At the PBE level, trigonal In₂GaP₃ (P3m1, #156) shows a volume per atom of 25 Å3/atom. According to r²SCAN, trigonal Ga₂AlAsSb₂ (P3m1, #156) has a volume per atom of 27 Å3/atom. At the PET-MAD-S 1.6 (machine-learned potential) level, tetragonal Li₂SrTa₂Te₇ (I4/mmm, #139) shows a volume per atom of 29 Å3/atom. According to PBEsol, Fe2NiB (I-4) has a volume per atom of 9 Å3/atom. According to optB88-vdW, GeSiCSn (P3m1) (-1% biaxial strain in the (0001) plane) has a volume per atom of 19 Å3/atom. At the PET-MAD-S 1.6 (machine-learned potential) level, CdZnSe2 (P3m1) (+0.5% uniaxial strain along [0001]) shows a volume per atom of 26 Å3/atom. According to PET-OMat-S (machine-learned potential), HfZr3N4 (C2/m) (-1.2% uniaxial strain along [100]) has a volume per atom of 12 Å3/atom. At the rigid-ion Morse (force field) level, orthorhombic ZrO₂ (Pbcn, #60) shows a volume per atom of 13 Å3/atom. Experimentally, ZrO2 (P21/c) has a volume of 11.70 Å³/atom (diffraction). At the SevenNet-l3i5 (machine-learned potential) level, tetragonal Cu₂FeSnSe₄ (I4̄2m, #121) (+0.5% (001) biaxial strain) shows a volume per atom of 24 Å3/atom. At the PBEsol level, cubic MgZn₃S₄ (Pm3̄m, #221) shows a volume per atom of 16 Å3/atom. At the SevenNet-0 (machine-learned potential) level, trigonal MgZnAsF (P3m1, #156) (under 2 GPa) shows a volume per atom of 21 Å3/atom. At the PBE+SOC level, Sn2GeSi (P3m1) shows a volume per atom of 29 Å3/atom. At the WC level, tetragonal HfZn₃ (I4/mmm, #139) shows a volume per atom of 15 Å3/atom. At the PBEsol level, orthorhombic TiW₅ (Cmmm, #65) (under 3 GPa) shows a volume per atom of 16 Å3/atom. At the PET-OMat-S (machine-learned potential) level, trigonal PtPd₂NiSi₂ (P3m1, #156) shows a volume per atom of 15 Å3/atom. According to SevenNet-0 (machine-learned potential), hexagonal CoPd (P6̄m2, #187) has a volume per atom of 14 Å3/atom. According to GFN1-xTB (tight binding), trigonal InGa₅NAs₅ (P3m1, #156) has a volume per atom of 22 Å3/atom. At the PBE level, RhTe (P63/mmc) shows a volume per atom of 21 Å3/atom. In experiments on it, the volume is 19.51 Å³/atom (diffraction). At the vdW-DF2 level, LaIr5 (P6/mmm) shows a volume per atom of 20 Å3/atom. When it is measured, the volume is 17.63 Å³/atom (diffraction). According to rigid-ion Morse (force field), hexagonal GeSiO₄ (P6̄m2, #187) (under 2 GPa) has a volume per atom of 19 Å3/atom. At the vdW-DF-C09 level, orthorhombic GaBNSb (Pmm2, #25) shows a volume per atom of 17 Å3/atom. According to PBE, tetragonal Sm₃YFe₈P₈ (P4/mmm, #123) has a volume per atom of 14 Å3/atom. At the r²SCAN level, Pd3Au3Sn2 (Pmm2) (at 8 GPa) shows a volume per atom of 17 Å3/atom. At the rev-vdW-DF2 level, hexagonal TiMo₃S₈ (P6̄m2, #187) shows a volume per atom of 18 Å3/atom.